Computed values

LDA gives ordered AlP0.5As0.5 (R3m, No. 160) an orientationally averaged effective hole mass (harmonic average) of 0.275 m_0. SevenNet-l3i5 (machine-learned potential) predicts that Sn8PdNi (C222, No. 21) has a bulk modulus of 53 GPa. SevenNet-0 (machine-learned potential) predicts that GaB4P4As (R3m) has a single-crystal elastic constant C44 of 44.40 GPa, a Poisson's ratio νH in the Hill approximation of 0.326, an empirical Vickers hardness estimate of 7.381 GPa, a longitudinal wave speed cL in a polycrystal of 7.063 km/s, a vt (polycrystal) of 3.588 km/s and a Debye temperature (elastic) of 501.1 K. PET-OMat-S (machine-learned potential) gives Al8YRb (C2/m, No. 12) ((010)-plane biaxial strain: +0.5%) a V/N of 22 A^3/atom. revPBE gives a freestanding sheet of NiCl2 a maximum local spin moment of 1.483 μB. PBEsol predicts that CuNiCo (Imm2, No. 44) (applied [010]–[100] shear of +3.6%) has a magnetization M of 0.7 μ_B/atom. PBE predicts that Tb4Fe7Sn6 (Im-3m) has an a of 8.689 Å. SevenNet-l3i5 (machine-learned potential) gives Sn2CaSrO6 (P4/mmm, No. 123) a bulk modulus of 147 GPa. PBEsol predicts that TiZrSr2O6 (I4/m, No. 87) (-1% [001] uniaxial strain) has a V/N of 13 A^3/atom. PBE gives SnCu2SiO4 (P-3m1, No. 164) an E_f of -0.9 eV/atom. PET-MAD-S 1.6 (machine-learned potential) gives Ga2AlSbAs2 (P3m1, No. 156) ((10-10)-plane biaxial strain: +1%) a strain energy Es of 1.952 meV per atom and a mean biaxial stress (tension positive) of 1.230 GPa. SevenNet-0 (machine-learned potential) predicts that WCr2B3 (Cmcm) has a V/N of 9 A^3/atom. LDA gives ZrCuKS3 (Cmcm, No. 63) ((100)-plane biaxial strain: +1%) (remark: doubtful) a CBM effective mass of 0.57 m_0. r2SCAN predicts that Al6AgCo (P-6m2, No. 187) has a density of states N(E) averaged over approximately EF ± 0.2 eV of 0.450 states/eV per atom. PBEsol gives C11b CuHf2 a density of states N(E) averaged over approximately EF ± 0.2 eV of 0.499 states/eV per atom, a ⟨vF⟩ of 4.096 10⁵ m/s, a directionally averaged bare plasma frequency of 3.724 eV, an intraband plasma frequency ωp (E ∥ ab) of 3.896 eV, a c-axis Drude plasma frequency of 3.354 eV and a mean ρ0 × λ over crystal directions of 17.13 10⁻¹⁶ Ω m². HSE06 gives a sheet of InBiNb2S4Se4 (remark: doubtful) an electron affinity (EA) of 5.1 eV. GLLB-SC predicts that TaN (I4_1md, No. 109) has an orientationally averaged effective hole mass (harmonic average) of 0.220 m_0. PBE+D3(BJ) predicts that NaLaS2 (I41/amd) (started as Fdd2) (remark: doubtful: it includes the strain energy of another functional's geometry) has an energy relative to the I41/amd phase of 0.09 meV per atom. PBE gives B2 AlNi (Pm-3m, No. 221) (+2.4% [001] uniaxial strain) a density of states N(E) averaged over approximately EF ± 0.2 eV of 0.419 states/eV per atom, a ⟨vF⟩ of 6.912 10⁵ m/s, a strain energy Es of 2.601 meV per atom and a σ (uniaxial, tension positive) of 2.450 GPa. Measurements on unstrained ZnS (F-43m) find a volume of 20.51 Å³/atom (diffraction). PET-OMAD-S+D3(BJ) (machine-learned potential) predicts that zinc-blende ZnS (F-43m) (+1% biaxial strain in the (111) plane) has a V/N of 19 A^3/atom. HSE06@PBE gives Ge5Si (Imm2, No. 44) ((001)-plane biaxial strain: +1.5%) a calculated minimum direct band gap of 0.850 eV. PET-OMat-S (machine-learned potential) gives MnTi2Ca2O8 (C2/m, No. 12) ((001)-plane biaxial strain: +1%) a V/N of 13 A^3/atom. When SnZnO3 (R3c) is measured, the band gap is 3.4 eV. LDA gives SnZnO3 (R3c, No. 161) a calculated minimum direct band gap of 0.990 eV. In the lab, SiC (P63mc) shows a band gap of 3.3 eV (2H). r2SCAN predicts that 2H-SiC (P63mc) has a calculated electronic band gap of 2.7 eV. GFN1-xTB (tight binding) predicts that WSi4C5 (R3m, No. 160) has a density of states N(E) averaged over approximately EF ± 0.2 eV of 0.191 states/eV per atom. PBEsol predicts that ordered GaP0.5As0.5 (P3m1, No. 156) (P3m1-type order, 33% pairs of dissimilar atoms) (remark: doubtful: it includes the strain energy of another functional's geometry) has an E_f of -0.3 eV/atom. revTPSS gives Pb2ZrTiO6 (P4/mmm) (at 5 GPa, started as Cmmm) a calculated minimum direct band gap of 2.237 eV. revPBE predicts that WN (P6_3mc, No. 186) has a density of states N(E) averaged over approximately EF ± 0.2 eV of 0.692 states/eV per atom and a ⟨vF⟩ of 3.867 10⁵ m/s. As measured, Hf0.5Zr0.5O2 (alloy, Pca21) has a static permittivity of 33.66 (at 100 kHz, 12 nm ALD ferroelectric film between TiN electrodes, annealed at 500 °C, from butterfly-shaped voltage sweep, capacitance-voltage). PBE predicts that HfZrO4 (P-4m2) (+3% uniaxial strain along [001]) has a low-frequency dielectric constant of 138. GW (G0W0 from PBE) gives GaAlN2 (P3m1) a calculated electronic band gap of 4.1 eV. LDA gives PbZnS2 (P3m1) a V/N of 25 A^3/atom. PBEsol predicts that GaScCu2O4 (P-3m1, No. 164) (remark: doubtful) has an orientationally averaged effective hole mass (harmonic average) of 1.251 m_0.